First-principles data

## orthorhombic Zr3Ag3Cd2 (Pmm2)
PET-OMat-S (machine-learned potential) results
remark: without LO-TO splitting
highest optical phonon frequency at Γ: 178 cm-1

## ZnZrO3 (R3c)
DFT (LDA) results
calculated VBM–CBM gap: 3.79 eV

## ε-ZrH2
PW91 results
mean density of states in a window of roughly ±0.2 eV centred on EF: 0.221 states/eV per atom

## rhombohedral InSb (R-3m), pressure: 2 GPa
DFT (LDA) results
mean density of states in a window of roughly ±0.2 eV centred on EF: 0.571 states/eV per atom
average vF: 11.73 10⁵ m/s

## monoclinic TaSbO5 (Pm)
hybrid DFT (HSE06) results
calculated lowest direct bandgap: 3.850 eV

## tetragonal Ba2ZrSnO6 (P4/mmm), -0.5% biaxial strain parallel to (001)
DFT-PBEsol results
strain-induced change in total energy: 0.868 meV atom⁻¹
average in-plane stress (σxx + σyy)/2 (tensile > 0): -1.713 GPa

## monoclinic Gd3Ag4Pb4 (C2/m)
PBE+U results
magnetic moment per atom: 0.00 μ_B/atom

## hexagonal SnSSe (P6_3mc), -0.8% biaxial strain parallel to (0001)
PBE+D3(BJ) results
V/N: 23.7 Å³ per atom

## trigonal ZrSn3S4Se4 (P3m1)
PET-MAD-S 1.6+D3(BJ) (machine-learned potential) results
V/N: 24.4 Å³ per atom

## PbSi7 (Pm)
revTPSS results
remark: doubtful: it includes the strain energy of another functional's geometry
heat of formation: 0.21 eV atom⁻¹

## tetragonal HfZrN2 (P4/mmm), ordering with P4/mmm symmetry, 22% of pairs unlike
PET-OMat-S (machine-learned potential) results
heat of formation: -1.81 eV atom⁻¹

## cubic InPb (Pm-3m)
DFT-PBE results
mean density of states in a window of roughly ±0.2 eV centred on EF: 0.522 states/eV per atom
average vF: 12.45 10⁵ m/s
second-order elastic constant C11: 35.56 GPa
second-order elastic constant C12: 38.36 GPa
second-order elastic constant C44: 12.17 GPa

## cinnabar-type CdTe (P3_221)
DFT (r2SCAN) results
V/N: 31.4 Å³ per atom
experiment: CdTe (F-43m): volume = 34.01 Å³/atom (diffraction)

## HfZrSn2Se8, 2D sheet, uniaxial ΔL/L0 = +1.2% along the in-plane direction orthogonal to a shortest lattice vector
DFT-PBEsol results
a-axis lattice constant: 7.459 Å
lattice constant b: 13.42 Å
mean nearest-neighbor separation: 2.673 Å
thickness d from the bottommost to the topmost atom: 3.159 Å
smallest first-neighbour distance of selenium: 2.657 Å
longest Se bond length in the first coordination shell: 2.782 Å

## Ruddlesden–Popper Sr3Ti2O7
DFT-PBEsol results
calculated lowest direct bandgap: 2.156 eV

## MnFeSSe, sheet
DFT (LDA) results
remark: doubtful
calculated VBM–CBM gap: 0.00 eV

## Zr3Ge3N8 (R3)
PET-OMat-S (machine-learned potential) results
remark: without LO-TO splitting
highest optical phonon frequency at Γ: 790 cm-1

## hexagonal IrAl5Cu (P-6m2), +3% biaxial strain parallel to (0001)
DFT-PBE results
mean density of states in a window of roughly ±0.4 eV centred on EF: 0.401 states/eV per atom
average in-plane stress (σxx + σyy)/2 (tensile > 0): 3.136 GPa

## tetragonal CdZnSe2 (P-4m2)
Stillinger-Weber (force field) results
G_VRH: 29.46 GPa
Young's modulus E in the Hill approximation: 75.85 GPa
second-order elastic constant C11: 110.4 GPa
second-order elastic constant C12: 31.61 GPa
second-order elastic constant C13: 40.90 GPa
second-order elastic constant C33: 87.86 GPa

## WMoTe4, 2D sheet, both in-plane lattice constants changed by +1.6%
PW91 results
directionally averaged hole effective mass (harmonic mean): 0.504 m_e
strain-induced change in total energy: 5.461 meV atom⁻¹
avg. in-plane σ2D (tension > 0): 1.564 N/m

## orthorhombic Al7N2P3As2 (Imm2)
PET-OMat-S (machine-learned potential) results
compression modulus: 94 GPa

## GeMoO5 (Pmn21), +3% uniaxial strain along [010]
PET-OMat-S (machine-learned potential) results
strain-induced change in total energy: 10.68 meV atom⁻¹
longitudinal stress in uniaxial tension (+) or compression (−): 8.467 GPa

## InGa5SbAs5 (P3m1), -1% biaxial strain in the (0001) plane
DFT (r2SCAN) results
V/N: 24.3 Å³ per atom

## trigonal CuMnAlF6 (P-31c)
PBE+U results
a-axis lattice constant: 5.267 Å
unit-cell parameter c: 9.082 Å

## Ca4FeVO8 (Cmmm)
PBE+U results
magnetic moment per atom: 0.00 μ_B/atom

## Ti2Si3C3Sn2 (P3m1), on the lattice of Pb2Si3C3Sn2
rev-vdW-DF2 results
mean nearest-neighbor separation: 2.127 Å
average first-shell bond length around the Ti site: 2.997 Å

## orthorhombic HfTaSi2 (Pmm2), pressure: 2.5 GPa
DFT-PBEsol results
calculated VBM–CBM gap: 0.00 eV

## tetragonal Mg3Ag13 (P4mm), -2% biaxial strain parallel to (001)
EAM (force field) results
strain-induced change in total energy: 2.971 meV atom⁻¹
average in-plane stress (σxx + σyy)/2 (tensile > 0): -1.484 GPa

## GeSe2, 2D sheet, at the lattice parameters of HfSe2
DFT (r2SCAN) results
me*: 0.29 m_e

## wurtzite SiGe
DFT (r2SCAN) results
heat of formation: 0.04 eV atom⁻¹

## rhombohedral SrAl2HfO6 (R32), at the lattice parameters of BaAl2HfO6
DFT (LDA) results
me*: 0.60 m_e

## BiInSeTe2, 2D sheet
WC results
heat of formation: -0.26 eV atom⁻¹